Calculated properties

According to WC, MgIn2SnN4 [I-42m] (on the lattice of MgGa2SnN4) has a calculated minimum direct band gap of 0.721 eV. At the DFT (PBEsol) level, ZrO2 [Pbca] (on the lattice of SnO2) shows a calculated E_gap of 3.86 eV. In experiments on unstrained ZrO2 (phase not stated), the band gap is 5.8 eV (indirect). According to r²SCAN+D3(BJ)+SOC, hexagonal WV3S8 (tungsten vanadium sulfide) [P-6m2, No. 187] has a calculated E_gap of 0.00 eV. At the r2SCAN meta-GGA level, hexagonal Ca-Ni-Al compound CaNi3Al2 [P6/mmm, No. 191] shows a unit cell dimension a of 5.239 angstrom, a cell parameter along the c axis of 3.757 angstrom, a density of 5.022 g/cc, a ⟨dNN⟩ of 2.514 angstrom and a Ni–neighbour distance averaged over the 8 closest atoms of 2.516 angstrom. At the HSE06 hybrid DFT level, orthorhombic La2Sb2SiSn3 [Fmmm, No. 69] shows a ΔHf of -0.49 eV/atom. According to WC, zincblende GeSi has a volume per atom of 21.8 Å³ per atom. According to DFT (PBEsol), HfTi2AlB [P4/mmm] has a volume per atom of 16.2 Å³ per atom. At the SevenNet-0 (machine-learned potential) level, orthorhombic bismuth orthoniobate [Cmc21, No. 36] shows a volume per atom of 14.6 Å³ per atom. In experiments on BiNbO4 (P-1), the volume is 13.55 Å³/atom (diffraction). At the PBEsol+D3(BJ) level, β-magnesium silver antimonide [P4/nmm, No. 129] shows a calculated E_gap of 0.00 eV. Experimentally, MgAgSb (I-4c2) has a band gap of 0.16 eV (estimate from experiment). According to MACE-MPA-0 (machine-learned potential), tetragonal beryllium selenate [I-4, No. 82] has a bulk modulus of 34 GPa. At the HSEsol level, L12 Au3Ni shows a calculated E_gap of 0.00 eV. At the PBEsol+DMFT level, tetragonal Cu2NiI4 (copper nickel iodide) [I-42m, No. 121] shows a long-time d-shell moment in the paramagnet (maximum over sites) of 0.761 μ_B, a maximum short-time (τ = 0) d-shell moment of 1.030 μ_B and a mass enhancement m*/m of 1.492.